Q: What does r2SCAN give for hexagonal Al3RuNb2 (P6_3/mmc, hexagonal)?
A: The unscreened Drude ħω_p is 3.40 eV, the minimum unscreened plasma energy over polarizations is 3.24 eV, the lowest plasmon excitation energy is 19.73 eV, the negative of the ratio of the real to the imaginary part of the permittivity at 633 nm is 0.02, the absorptance averaged over the solar spectrum in the opaque limit is 41 % and the T_lum (film thickness 10 nm) is 22 %.

Q: What does r2SCAN give for hexagonal Ga3Ni2La (P6/mmm, hexagonal)?
A: The unscreened Drude ħω_p is 5.27 eV, the minimum unscreened plasma energy over polarizations is 4.96 eV, the lowest plasmon excitation energy is 14.26 eV, the negative of the ratio of the real to the imaginary part of the permittivity at 633 nm is 0.20, the absorptance averaged over the solar spectrum in the opaque limit is 43 % and the T_lum (film thickness 10 nm) is 33 %.

Q: What does r2SCAN give for orthorhombic Ru6VNb5 (Immm, orthorhombic)?
A: The unscreened Drude ħω_p is 3.98 eV, the minimum unscreened plasma energy over polarizations is 3.36 eV, the lowest plasmon excitation energy is 10.73 eV, the absorptance averaged over the solar spectrum in the opaque limit is 37 %, the T_lum (film thickness 10 nm) is 10 % and the energy width ΔE of the hyperbolic window is 0.00 eV.

Task: estimate the r²SCAN+rVV10 result for monoclinic Tl4Hg3S2 (C2/m, monoclinic).
Answer: unscreened Drude ħω_p 1.57 eV, minimum unscreened plasma energy over polarizations 1.39 eV, lowest plasmon excitation energy 10.98 eV, interband absorption edge 0.69 eV, absorptance averaged over the solar spectrum in the opaque limit 55 % and T_lum (film thickness 10 nm) 24 %

Task: estimate the r2SCAN result for hexagonal Zn6Au4Ca (P-6m2, hexagonal).
Answer: unscreened Drude ħω_p 5.77 eV, minimum unscreened plasma energy over polarizations 4.80 eV, lowest plasmon excitation energy 10.98 eV, negative of the ratio of the real to the imaginary part of the permittivity at 633 nm 1.4, absorptance averaged over the solar spectrum in the opaque limit 19 % and T_lum (film thickness 10 nm) 25 %

Q: What does r2SCAN give for YMg5Rh2 (Immm)?
A: The unscreened Drude ħω_p is 4.67 eV, the minimum unscreened plasma energy over polarizations is 4.50 eV, the lowest plasmon excitation energy is 11.14 eV, the negative of the ratio of the real to the imaginary part of the permittivity at 633 nm is 0.92, the absorptance averaged over the solar spectrum in the opaque limit is 30 % and the T_lum (film thickness 10 nm) is 34 %.

Task: estimate the r2SCAN result for Sc6Cu5Zn (Cmmm).
Answer: unscreened Drude ħω_p 4.64 eV, minimum unscreened plasma energy over polarizations 4.56 eV, lowest plasmon excitation energy 13.06 eV, negative of the ratio of the real to the imaginary part of the permittivity at 633 nm 0.24, absorptance averaged over the solar spectrum in the opaque limit 42 % and T_lum (film thickness 10 nm) 50 %

Task: estimate the r2SCAN result for tetragonal Co2CrW (P4/mmm, tetragonal).
Answer: unscreened Drude ħω_p 4.93 eV, minimum unscreened plasma energy over polarizations 4.69 eV, lowest plasmon excitation energy 16.93 eV, absorptance averaged over the solar spectrum in the opaque limit 35 %, T_lum (film thickness 10 nm) 10 % and energy width ΔE of the hyperbolic window 0.00 eV

Q: What does r2SCAN give for monoclinic GaSc6P2Se3 (C2/m, monoclinic)?
A: The unscreened Drude ħω_p is 3.04 eV, the minimum unscreened plasma energy over polarizations is 2.64 eV, the lowest plasmon excitation energy is 17.81 eV, the absorptance averaged over the solar spectrum in the opaque limit is 58 %, the T_lum (film thickness 10 nm) is 47 % and the energy width ΔE of the hyperbolic window is 0.00 eV.

Q: What does r²SCAN+rVV10 give for rhombohedral Ir2La4Se (R-3m, rhombohedral)?
A: The unscreened Drude ħω_p is 1.15 eV, the minimum unscreened plasma energy over polarizations is 0.84 eV, the lowest plasmon excitation energy is 10.89 eV, the absorptance averaged over the solar spectrum in the opaque limit is 52 %, the T_lum (film thickness 10 nm) is 52 % and the energy width ΔE of the hyperbolic window is 0.00 eV.

Task: estimate the r2SCAN result for Ca2PtAlO6 (P21/c).
Answer: unscreened Drude ħω_p 1.80 eV, lowest plasmon excitation energy 1.06 eV, energy width of the transparent range above the plasmon 0.19 eV, absorptance averaged over the solar spectrum in the opaque limit 78 %, T_lum (film thickness 10 nm) 92 % and energy width ΔE of the hyperbolic window 0.00 eV

Task: estimate the r2SCAN result for orthorhombic Sn3In3RhNi5 (Pmm2, orthorhombic).
Answer: unscreened Drude ħω_p 4.75 eV, minimum unscreened plasma energy over polarizations 2.74 eV, lowest plasmon excitation energy 12.72 eV, negative of the ratio of the real to the imaginary part of the permittivity at 633 nm 0.46, absorptance averaged over the solar spectrum in the opaque limit 40 % and T_lum (film thickness 10 nm) 37 %

Task: estimate the r2SCAN result for SrZn2AlSn (I4mm).
Answer: unscreened Drude ħω_p 4.55 eV, minimum unscreened plasma energy over polarizations 3.35 eV, lowest plasmon excitation energy 12.26 eV, absorptance averaged over the solar spectrum in the opaque limit 43 %, T_lum (film thickness 10 nm) 19 % and energy width ΔE of the hyperbolic window 0.00 eV

Task: estimate the r2SCAN result for InGa2Al (P4/mmm).
Answer: unscreened Drude ħω_p 10.74 eV, minimum unscreened plasma energy over polarizations 10.34 eV, lowest plasmon excitation energy 13.08 eV, negative of the ratio of the real to the imaginary part of the permittivity at 633 nm 3.1, absorptance averaged over the solar spectrum in the opaque limit 8 % and T_lum (film thickness 10 nm) 9 %

Task: estimate the r2SCAN result for tetragonal HfScSb (I4/mmm, tetragonal).
Answer: unscreened Drude ħω_p 3.60 eV, minimum unscreened plasma energy over polarizations 2.85 eV, lowest plasmon excitation energy 16.88 eV, absorptance averaged over the solar spectrum in the opaque limit 49 %, T_lum (film thickness 10 nm) 38 % and energy width ΔE of the hyperbolic window 0.00 eV

Q: What does r2SCAN give for tetragonal Zr2SiP3 (P-4m2, tetragonal)?
A: The unscreened Drude ħω_p is 4.11 eV, the minimum unscreened plasma energy over polarizations is 1.83 eV, the lowest plasmon excitation energy is 19.23 eV, the absorptance averaged over the solar spectrum in the opaque limit is 49 %, the T_lum (film thickness 10 nm) is 25 % and the energy width ΔE of the hyperbolic window is 0.00 eV.

Q: What does r2SCAN give for cubic SnRh2Ca (Fm-3m, cubic)?
A: The unscreened Drude ħω_p is 3.44 eV, the lowest plasmon excitation energy is 13.43 eV, the absorptance averaged over the solar spectrum in the opaque limit is 45 %, the T_lum (film thickness 10 nm) is 28 % and the mean imaginary part of the interband dielectric function from 800 to 2500 nm is 35.

Task: estimate the r²SCAN+rVV10 result for tetragonal SnLa2CaN (P4/mmm, tetragonal).
Answer: unscreened Drude ħω_p 3.25 eV, lowest plasmon excitation energy 6.93 eV, absorptance averaged over the solar spectrum in the opaque limit 59 %, T_lum (film thickness 10 nm) 36 %, energy width ΔE of the hyperbolic window 0.00 eV and mean imaginary part of the interband dielectric function from 800 to 2500 nm 9.9

Task: estimate the r2SCAN result for orthorhombic NiSr2As3 (Fmmm, orthorhombic).
Answer: unscreened Drude ħω_p 2.79 eV, minimum unscreened plasma energy over polarizations 1.22 eV, lowest plasmon excitation energy 13.33 eV, absorptance averaged over the solar spectrum in the opaque limit 57 %, T_lum (film thickness 10 nm) 29 % and energy width ΔE of the hyperbolic window 0.00 eV

Q: What does r2SCAN give for YB6 (Pm-3m)?
A: The unscreened Drude ħω_p is 5.88 eV, the lowest plasmon excitation energy is 1.90 eV, the energy width of the transparent range above the plasmon is 0.21 eV, the absorptance averaged over the solar spectrum in the opaque limit is 42 %, the T_lum (film thickness 10 nm) is 79 % and the mean imaginary part of the interband dielectric function from 800 to 2500 nm is 1.2.
In the lab, it shows a plasma energy of 5.2 eV (single crystal, optical spectroscopy).

Task: estimate the r2SCAN result for orthorhombic Pt3YO6 (Cmmm, orthorhombic).
Answer: unscreened Drude ħω_p 2.14 eV, minimum unscreened plasma energy over polarizations 0.95 eV, lowest plasmon excitation energy 0.91 eV, energy width of the transparent range above the plasmon 0.02 eV, absorptance averaged over the solar spectrum in the opaque limit 69 % and T_lum (film thickness 10 nm) 52 %

Q: What does r2SCAN give for monoclinic Ir7Y3Si4 (C2/m, monoclinic)?
A: The unscreened Drude ħω_p is 2.64 eV, the minimum unscreened plasma energy over polarizations is 1.80 eV, the lowest plasmon excitation energy is 20.43 eV, the absorptance averaged over the solar spectrum in the opaque limit is 45 %, the T_lum (film thickness 10 nm) is 24 % and the energy width ΔE of the hyperbolic window is 0.00 eV.

Task: estimate the r²SCAN+rVV10 result for trigonal Pt2SrBaAs2 (P-3m1, trigonal).
Answer: unscreened Drude ħω_p 4.60 eV, minimum unscreened plasma energy over polarizations 1.30 eV, lowest plasmon excitation energy 3.20 eV, energy width of the transparent range above the plasmon 0.00 eV, negative of the ratio of the real to the imaginary part of the permittivity at 633 nm 0.64 and absorptance averaged over the solar spectrum in the opaque limit 50 %

Q: What does r2SCAN give for orthorhombic Au3La2Ge (Pmm2, orthorhombic)?
A: The unscreened Drude ħω_p is 3.60 eV, the minimum unscreened plasma energy over polarizations is 2.96 eV, the lowest plasmon excitation energy is 12.46 eV, the negative of the ratio of the real to the imaginary part of the permittivity at 633 nm is 0.17, the absorptance averaged over the solar spectrum in the opaque limit is 45 % and the T_lum (film thickness 10 nm) is 34 %.